{"compound": "BeGeN2", "space_group": "Pmc21, no. 26", "method": "hybrid DFT (HSE06)", "computed lowest direct bandgap [eV]": 4.86, "crystal density [g/cc]": 4.99, "decomposition energy (negative if stable) [meV/atom]": -152, "lab value": "band gap 4.9 eV (powder, diffuse reflectance)"}
{"compound": "Cu2InGaS4 (copper indium gallium sulfide)", "space_group": "I-4, no. 82", "method": "hybrid DFT (HSE06)", "computed Eg [eV]": 1.67}
{"compound": "Sr3PbTe4 (strontium lead telluride)", "space_group": "P4/mmm, no. 123", "method": "hybrid DFT (HSE06)", "computed lowest direct bandgap [eV]": 1.83}
{"compound": "KLi2MnS4 (potassium lithium manganese sulfide)", "space_group": "I-42m, no. 121", "method": "DFT-PBE", "cell volume per atom [Å^3/atom]": 22.4}